Computed values

Compound, Symmetry, Case, Functional, Remark, Result, experiment
ordered Al0.25In0.5Ga0.25As0.5P0.5, #35, -, GGA-PBEsol, -, formation energy from the elements -0.29 eV/atom, -
ordered Ga0.25Al0.75P0.25As0.75, #160, "neutral antisite Al on the P sublattice (Al_P), 32 atoms/cell", GGA-PBEsol, "doubtful: the moment doesn't fit the electron count, so bands are partly filled on this k-mesh", total magnetization of the cell 1.556 μ_B; maximum local spin moment 0.151 μ_B, -
orthorhombic V2O5, #59, "neutral vacancy on the O sublattice (v_O) (2-fold site), 28 atoms/cell", LDA, "doubtful: the moment doesn't fit the electron count, so bands are partly filled on this k-mesh", calculated maximum gap around the Fermi energy 1.088 eV; calculated HOMO-LUMO energy gap ΔEHL 0.000 eV, undoped V2O5 (Pmmn): band gap = 2.34 eV
ordered W0.5Mo0.5S0.5Se1.5, #31, "free-standing 2D crystal, thickness of 2 layers", LDA, doubtful, conduction-band effective mass 0.74 m0, -
YScAl3N5, Cm, -, SevenNet-0 (machine-learned potential), -, formation energy from the elements -1.31 eV/atom, -
Zr3Ge3N8, R3, "neutral N vacancy (next to 1 Ge), 28-atom cell, from the pure elements", SevenNet-l3i5 (machine-learned potential), -, E_f 1.55 eV, -
GaAlSc4N6, #8, -, GGA-PBEsol, -, formation energy from the elements -1.59 eV/atom, -
HfNbN2, P-6m2, "C substituting for N, 1 in 18", GGA-PBEsol, -, a 3.030 angstrom; unit-cell edge length c 5.479 angstrom; mean distance between the dopant and its 6 nearest neighbours 2.214 angstrom; relative change in volume per atom 0.322 %, -
ordered In0.5Al0.5P, #115, "ε_biaxial = -1%, strain plane (001)", GGA-PBEsol, -, a 3.970 angstrom; unit-cell edge length c 11.44 angstrom, -
Ga2AlP2As, P3m1, "(11-20) surface, 3.9 Å film", RPBE, -, electron affinity χ 3.44 eV, -
ordered BiSbSe0.5Te2.5, -, "neutral vacancy on the Te sublattice (V_Te) (site 3 of 5) in a sheet, 20 atoms/cell", GGA-PBEsol, -, "height difference Δz between the highest and lowest atoms 7.440 angstrom; avg. 1NN radial relaxation around the defect (+ outward, − inward) -0.144 angstrom; largest displacement magnitude among host-lattice atoms 0.308 angstrom", -
alpha-GeSe, -, "free-standing 2D crystal, thickness of 2 layers", HSE06@PBE, -, calculated Eg^dir 1.430 eV, "GeSe (Pnma): smallest direct gap = 1.52 eV (nanostructure, 4 layers, diffuse reflectance)"
ordered Hf0.5Zr0.5N, #187, "neutral vacancy on the Zr sublattice (V_Zr), 36-atom cell, chemical potentials of the pure elements", GGA-PBEsol, -, E_f 4.38 eV, -
Sn2GeSi, R3m, "neutral Si-on-Sn antisite (next to 1 Si and 3 Sn), 28-atom cell", GGA-PBE, -, density of states within about 0.4 eV of the Fermi energy 0.199 states/eV per atom, -
3C-SiC, F-43m, "(110) surface, 9.3 Å film, hydrogen-capped", GGA-PBE, -, film thickness t between the outermost non-hydrogen atom centers 7.711 angstrom; minimum interatomic distance excluding H atoms 1.874 angstrom, -
Nb2O5, Pmmn, "(010) surface, 12.9 Å film", r2SCAN+rVV10, -, electron affinity χ 4.36 eV, Nb2O5 (phase not stated): electron affinity = 4.33 eV
CaCu5-type Cu5Sr, #191, -, GGA-PBE, -, calculated bandgap 0.00 eV, -
Al4NiCo3Mn4Si4, #215, -, r²SCAN, -, mean atomic volume 10.9 Å³/atom, -
monoclinic LiBO2, -, -, GGA-PBEsol, -, formation energy from the elements -2.43 eV/atom, formation enthalpy = -1032.2 kJ/mol (298.15 K)
NiMnSeTe, #156, "(11-20) face, 3.9-Å-thick slab", GGA-PBE, doubtful, WF 4.67 eV, -
KAg3Se2, C2/m, "(110) surface, 8.5 Å film", GGA-PBE, -, valence band maximum below the vacuum level 5.00 eV, -
ordered Ba4BiAs0.5P0.5, #38, -, LDA, -, density of states within about 0.4 eV of the Fermi energy 0.617 states/eV per atom, -
ScGaN2, R-3m, "(11-20) surface, 9.3 Å film", PET-OMAD-S (machine-learned potential), -, specific surface energy 2.19 J/m2, -
GaAs, -, "film, in (110) orientation,, around 8 Å in thickness", MS2, -, electron affinity χ 4.03 eV, -